Computed values

DFT (r²SCAN) run on NiGe(BO3)2 [R-3, no. 148], start: r²SCAN finished: r2SCAN mean-field band gap underlying one-shot GW = 3.23 eV
r²SCAN+rVV10 run on C3H4O2N2 [C2/c, no. 15] finished: V/N = 8.4 Å^3/atom [expt.: volume = 9.05 Å³/atom (190 K, diffraction)]
DFT-r2SCAN run on zirconium oxide Zr5O2 [C2/c, no. 15], (112) slab finished: surface energy σ = 1.75 J/m2
DFT-HSE06 run on Zn8Te7S [F-43m, no. 216] finished: calculated bandgap energy = 1.66 eV
DFT-r2SCAN run on hafnium telluride HfTe4 [P2_1/m, no. 11] finished: V/N = 35.5 Å^3/atom
DFT-HSE06 run on CdSnAsP [I2_12_12_1, no. 24] finished: calculated minimum direct band gap = 0.75 eV
r²SCAN+rVV10 run on mercury cadmium telluride Hg3CdTe4 [P-43m, no. 215] finished: volumetric mass density = 7.32 g/cm3, signed distance to the hull of all other phases (positive above) = 4 meV per atom, cohesive energy Ec = 1.94 eV/atom
DFT-r2SCAN run on holmium zirconium nitride HoZrN2 [R-3m, no. 166] finished: compression modulus = 223 GPa
r²SCAN+rVV10 run on titanium mercury nitride Ti4Hg2N [Fd-3m, no. 227], (100) slab finished: workfunction = 4.01 eV
DFT-r2SCAN run on intermetallic Zr2Ru [P4/mmm, no. 123] finished: magnetic moment = 0.00 μ_B/atom
DFT-r2SCAN run on barium iridium oxide BaIrO3 [C2/c, no. 15], (110) slab (remark: on the second side of (110), next to Ba and O) finished: r2SCAN H2(g) dissociative chemisorption barrier = 0.842 eV, r2SCAN E_act for H2_ads dissociation = 0.92 eV, ETS for H2 dissociation in r2SCAN = 0.84 eV
DFT-r2SCAN run on barium magnesium telluride BaMgTe2 [Pnma, no. 62], (001) slab finished: r2SCAN molecular adsorption energy of H2 = -0.11 eV
r²SCAN+rVV10 run on thallium lead telluride Tl2Pb2Te3 [C2/c, no. 15], (11-1) slab finished: surface energy σ = 0.33 J/m2
DFT-HSE06 run on CsAgZrTe3 [Cmcm] finished: calculated bandgap energy = 0.26 eV
DFT-r2SCAN run on BeHgGe2P4 [I-4, no. 82], (103) slab (remark: may be polar) finished: surface energy σ = 0.82 J/m2
DFT-HSE06 run on BaZnGeSe4 [Ama2, no. 40] finished: calculated minimum direct band gap = 2.54 eV, calculated band-gap energy (incl. SOC) = 2.28 eV [expt.: band gap = 2.46 eV (powder)]